Compound  Space group  Case  lab value  Theory  Calculated smallest valence-to-conduction band gap at the same k-point [eV]
LaLuO3  #12  -1.5% strain applied along the [010] axis  LaLuO3 (Pnma): optical gap 5.6 eV (at an unstated temperature, on a single crystal)  DFT-PBE  3.994
ordered Cd0.625Hg0.125Zn0.25Se  #156  -  -  HSE06@PBE  0.918
NaS  #189  under 6 GPa pressure  -  HSE06@PBE  2.913
rhombohedral BaTiO3  #160  -1.5% strain applied along the [0001] axis  unstrained BaTiO3 (P4mm): smallest direct gap 3.05 eV (298 K, optical absorption)  PBEsol0  5.080
GaAl2N3  #8  -  GaAl2N3 (alloy, P63mc): band gap 4.87 eV (film, optical transmittance and reflectance)  revPBE  3.186
ordered WSe1.5Te0.5  #156  +1% (0001) biaxial strain  -  optB88-vdW  0.861
Sr2HfSnO6  #123  -  -  HSE06@PBE  4.441
antifluorite Be2C  -  under uniaxial strain of +3% in the [110] direction, other dimensions fixed  -  HSE06@PBE  4.718